Calculations on Sm3MnAlS7 [P63, hexagonal] with DFT (PBE) yield a cell volume per atom of 22 Å³/atom.

Calculations on ZrTiO4 [Cmmm] (-2.4% biaxial strain in the (100) plane) with optB88-vdW yield a cell volume per atom of 11 Å³/atom.

With DFT (LDA), we obtain for Sc3In2N5 [I4/mmm, tetragonal] a cell volume per atom of 11 Å³/atom.

Calculations on Li3As [P63/mmc] with PET-MAD-S 1.6 (machine-learned potential) yield a cell volume per atom of 16 Å³/atom. In the lab, it shows a volume of 16.27 Å³/atom (diffraction).

Calculations on La4Pd3O10 [I4/mmm] with DFT (PBEsol) yield a cell volume per atom of 13 Å³/atom.

Calculations on face-centered cubic Ta with DFT (r2SCAN) yield a cell volume per atom of 19 Å³/atom. Experiment gives Ta (P-421m) a volume of 18.41 Å³/atom (diffraction).

Calculations on Cu2CoSnS4 [Fmm2, orthorhombic] (ε_biax = -1% in the (001) plane) with DFT (PBEsol) yield a cell volume per atom of 18 Å³/atom. When unstrained Cu2CoSnS4 (I-42m) is measured, the volume is 19.63 Å³/atom (diffraction).

Calculations on AgHF2 [R-3m, rhombohedral] with SevenNet-l3i5 (machine-learned potential) yield a cell volume per atom of 15 Å³/atom.

Calculations on LaAg [Pm-3m, cubic] with revPBE yield a cell volume per atom of 28 Å³/atom. When it is measured, the volume is 26.58 Å³/atom (diffraction).

With MACE-MPA-0 (machine-learned potential), we obtain for ScInAl2N4 [I-4, tetragonal] (ε_biax = +2% in the (001) plane) a cell volume per atom of 13 Å³/atom.

With CHGNet 0.3.0 (machine-learned potential), we obtain for Co3TeO6 [R-3] (remark: doubtful: it relaxed to a cell whose proportions differ from the given one's by over 8%) a cell volume per atom of 12 Å³/atom. Experiment gives Co3TeO6 (C2/c) a volume of 11.28 Å³/atom (292 K, diffraction).

Calculations on InSc3O6 [R3, rhombohedral] with DFT (PBEsol) yield a cell volume per atom of 12 Å³/atom.

Calculations on Hf3O8 [Cmmm] with DFT (LDA) yield a cell volume per atom of 13 Å³/atom.

With PET-OMat-S (machine-learned potential), we obtain for TiSiO4 [I41md, tetragonal] (at 4.5 GPa) a cell volume per atom of 9 Å³/atom.

Calculations on YIn3Ga2N6 [P3m1, trigonal] with MACE-MPA-0 (machine-learned potential) yield a cell volume per atom of 12 Å³/atom.

With PET-OMat-S (machine-learned potential), we obtain for MoPb2 [P6222, hexagonal] a cell volume per atom of 23 Å³/atom.

Calculations on NbP [P-6m2, hexagonal] with DFT (PBEsol) yield a cell volume per atom of 16 Å³/atom.

With GFN1-xTB (tight binding), we obtain for Mo2CoS4 [C2/m] (+1% biaxial strain in the (001) plane) a cell volume per atom of 16 Å³/atom. In the lab, unstrained Mo2CoS4 (C2/m) shows a volume of 15.82 Å³/atom (diffraction).

With DFT (PBEsol), we obtain for Ti2HfCN2 [Imm2] (-0.5% uniaxial strain along [100]) a cell volume per atom of 10 Å³/atom.

With DFT (LDA), we obtain for ZrMoSi4 [P2, monoclinic] (uniaxial strain ∥ [001]: +1.6%) a cell volume per atom of 15 Å³/atom.

With SevenNet-0+D3(BJ) (machine-learned potential), we obtain for BiSb3Se3Te3 [R3m, rhombohedral] a cell volume per atom of 29 Å³/atom.

Calculations on MgZn2S2Se [P3m1, trigonal] (ε_biax = +3% in the (0001) plane) with vdW-DF-C09 yield a cell volume per atom of 23 Å³/atom.

With DFT (r2SCAN), we obtain for GaAlN2 [P3m1, trigonal] a cell volume per atom of 11 Å³/atom.

Calculations on NbSSe [R3m, rhombohedral] with r²SCAN+rVV10 yield a cell volume per atom of 21 Å³/atom.